PET-OMAD-S (machine-learned potential) gives hexagonal Mg4PBr5 (P-62m) a bulk modulus of 30 GPa.

PET-OMat-S (machine-learned potential) predicts that RuMoN2 (P-3m1) has a bulk modulus of 307 GPa.

GGA-PBE predicts that zinc-blende BP has a bulk modulus of 162 GPa. Measurements on it find a bulk modulus of 172 GPa.

PET-OMAD-S (machine-learned potential) predicts that orthorhombic MoW2Se9 (Cmmm) has a bulk modulus of 61 GPa.

GGA-PBEsol predicts that CdZnO2 (P3m1) has a bulk modulus of 117 GPa.

MACE-MPA-0 (machine-learned potential) gives trigonal V6PN2 (P-31m) a bulk modulus of 201 GPa.

PET-OMat-S (machine-learned potential) gives monoclinic Hf2VN3 (P21/m) a bulk modulus of 247 GPa.

PET-OMat-S (machine-learned potential) gives In2GaAs3 (P3m1) a bulk modulus of 52 GPa.

LDA gives trigonal Ge7C (P3m1) a bulk modulus of 85 GPa.

PET-OMat-S (machine-learned potential) gives Ta2NbVSi2 (P3m1) a bulk modulus of 159 GPa.

PET-MAD-S 1.6 (machine-learned potential) gives trigonal In5GaP5Sb (P3m1) (with the lattice vectors of In5GaAs5Sb) a bulk modulus of 42 GPa.

PET-OMat-S (machine-learned potential) gives cubic La3CoBr3 (Pm-3m) a bulk modulus of 45 GPa.

PET-OMat-S (machine-learned potential) predicts that Li2CdPb (Fm-3m) has a bulk modulus of 32 GPa.

LDA gives trigonal InGa2Sb3 (P3m1) a bulk modulus of 52 GPa.

GGA-PBE gives h-MgO (P63/mmc) a bulk modulus of 127 GPa. When MgO (periclase, Fm-3m) is measured, the bulk modulus is 159.9 GPa (single crystal, 298 K, isothermal, ultrasonic interferometry).

LDA predicts that tetragonal Hg3S2Te (I4/mmm) has a bulk modulus of 77 GPa.

SevenNet-l3i5 (machine-learned potential) predicts that cubic ordered Hf0.75Zr0.25N (Pm-3m) has a bulk modulus of 258 GPa.

MACE-MPA-0+D3(BJ) (machine-learned potential) predicts that rhombohedral PbZn2I6 (R3m) has a bulk modulus of 18 GPa.

PET-OMat-S (machine-learned potential) predicts that cubic MnPtNi6 (Fm-3m) has a bulk modulus of 199 GPa.

MACE-MPA-0 (machine-learned potential) gives cassiterite (SnO2) a bulk modulus of 174 GPa. In the lab, it shows a bulk modulus of 203 GPa (polycrystal, ultrasonic).

MACE-MPA-0 (machine-learned potential) gives tetragonal Y2InSn5 (I4/mmm) a bulk modulus of 57 GPa.

GGA-PBEsol gives hexagonal NbB2 a bulk modulus of 303 GPa.

PET-OMat-S (machine-learned potential) gives monoclinic Fe4CoPd (Pm) a bulk modulus of 170 GPa.

GGA-PBE predicts that rhombohedral AuAlO2 (R-3m) has a bulk modulus of 173 GPa.

GGA-PBE predicts that HgY (Pm-3m) has a bulk modulus of 66 GPa.

LDA predicts that rhombohedral ordered In0.5Al0.5As0.5Sb0.5 (R3m) has a bulk modulus of 58 GPa.

MACE-MPA-0 (machine-learned potential) gives cubic Fe (Fm-3m) a bulk modulus of 64 GPa. As measured, Fe (α, bcc, Im-3m) has a bulk modulus of 173 GPa (single crystal, 298 K, derived from measured single-crystal elastic constants).

PET-OMat-S+D3(BJ) (machine-learned potential) gives trigonal HfGeSn3S5Se5 (P3m1) a bulk modulus of 36 GPa.

PET-OMAD-S (machine-learned potential) gives tetragonal ordered Sn0.25Si0.75 (P-4m2) (with the lattice vectors of GeSi3) a bulk modulus of 119 GPa.

GGA-PBEsol gives tetragonal ordered HfSn0.5Si0.5O4 (I-4m2) a bulk modulus of 212 GPa.

SevenNet-l3i5 (machine-learned potential) predicts that monoclinic ordered CoRuGe0.5Si1.5 (Pm) has a bulk modulus of 185 GPa.

LDA gives cubic TlCaCl3 (Pm-3m) a bulk modulus of 35 GPa.